First-principles data

DFT (PBEsol) gives CsLaS2 (space group R-3m) a theoretical E$_g$ (direct) of 2.496 eV.
When HfO2 (monoclinic, P21/c) is measured, the smallest direct gap is 5.61 eV (powder, 300 K, diffuse reflectance). GW (G0W0 from PBE) predicts that anatase hafnium(IV) oxide (space group I4$_1$/amd) has a theoretical E$_g$ (direct) of 6.639 eV.
r2SCAN+D3(BJ) gives Ga$_2$InP$_3$ (space group I$\bar{4}$m2) a theoretical band gap of 1.70 eV.
DFT (PBEsol) gives cubic zirconium(IV) carbide (external pressure of 4 GPa) a N(E) within ~0.2 eV of E$_F$ of 0.152 states/eV per atom, an average Fermi velocity of 5.601 10⁵ m/s, a direction-averaged Drude plasma frequency of 3.233 eV and a directionally averaged resistivity–mean free path product of 30.38 10⁻¹⁶ Ω m².
mBJ predicts that tetragonal rutile tin(IV) oxide has a harmonic mean of the directional hole effective masses of 1.730 m_e.
Experiment gives LiAlO2 (P41212) a volume of 10.43 Å³/atom (345 K, diffraction). DFT (PBE) gives alpha-lithium aluminium oxide a V/N of 8.3 Å^3/atom.
DFT (PBE) predicts that TiMoHfC (space group P6$_3$mc) (remark: doubtful: it includes the strain energy of another functional's geometry) has a ΔE$_f$ of -0.27 eV/atom.
r2SCAN meta-GGA gives Zr2Ag (space group I4/mmm) (+1.5% biaxial strain in the (001) plane) a bulk resistivity × MFP, basal plane of 19.69 10⁻¹⁶ Ω m², a (ρλ)_c of 19.98 10⁻¹⁶ Ω m², a strain-induced change in total energy of 2.778 meV/atom and an average in-plane stress (tensile positive) of 1.421 GPa.
DFT (PBEsol) predicts that ordered Sn$_{0.25}$Si$_{0.75}$O$_2$ (space group Immm) has a ⟨ε$_∞$⟩ of 3.732 and an isotropically averaged refractive index n(λ → ∞) of 1.932.
DFT (PBE) predicts that VW$_2$MoC$_4$ (space group Pmm2) has a N(E) within ~0.2 eV of E$_F$ of 0.408 states/eV per atom.
DFT (PBE) gives nickel monoaluminide (space group P$\bar{6}$m2) a N(E) within ~0.2 eV of E$_F$ of 0.394 states/eV per atom and an average Fermi velocity of 6.084 10⁵ m/s.
As measured, LiIO3 (P63) has a formation enthalpy of -120.31 kcal/mol (298 K). DFT (PBEsol) predicts that hexagonal lithium iodate (remark: doubtful) has a ΔE$_f$ of -1.12 eV/atom.
PET-OMat-S (machine-learned potential) gives Ti$_2$AgAl (space group I4/mmm) a V/N of 16.7 Å^3/atom.
r2SCAN meta-GGA gives IrPtNiAl$_3$ (space group P4mm) an elastic tensor component C$_{33}$ of 237.7 GPa, an elastic tensor component C$_{44}$ of 119.6 GPa, a Poisson's ratio (Voigt–Reuss–Hill average) of 0.331, a longitudinal wave velocity of the polycrystalline aggregate of 5.338 km/s, a polycrystalline shear wave velocity of 2.683 km/s and a Debye temperature from elastic constants of 379.1 K.
DFT (PBEsol) gives LiI (space group Fm-3m) (-1% uniaxial strain along [001]) a strain-induced change in total energy of 0.355 meV/atom and a uniaxial stress (+ tensile, − compressive) of -0.404 GPa.
In the lab, AlSb (zincblende, F-43m) at ambient pressure shows a bulk modulus of 58 GPa. DFT (PBEsol) predicts that cubic aluminium antimonide (external pressure of 6 GPa) has a bulk modulus of 79 GPa.